Computed values

trigonal Bi4GeTe7 [P-3m1], geometry optimized at the r²SCAN+rVV10 level by PBE0 → calculated least direct gap 1.45 eV [expt.: band gap 0.22 eV (0 K)]
B2 AgLa by r2SCAN+rVV10 → isotropic shear modulus 18.1 GPa, isotropic Young's modulus 49.2 GPa, isotropic Poisson's ratio 0.358, elastic constant C11 74.0 GPa, elastic constant C12 49.6 GPa, elastic constant C13 49.6 GPa [expt.: C11 60.3 GPa (270 K, elastic constant measurement), C12 43.2 GPa (270 K, elastic constant measurement)]
hexagonal CuDyGe [P63mc] by LDA → longitudinal speed of sound 4.63 km/s, transverse speed of sound 2.70 km/s, Debye temperature 340 K
orthorhombic B4O7Sr [Pmn21] by LDA → lattice constant a 10.598 Å, lattice constant b 4.376 Å, lattice constant c 4.187 Å [expt.: a = 10.724, b = 4.447, c = 4.239 Å (diffraction, on the paper's own axes)]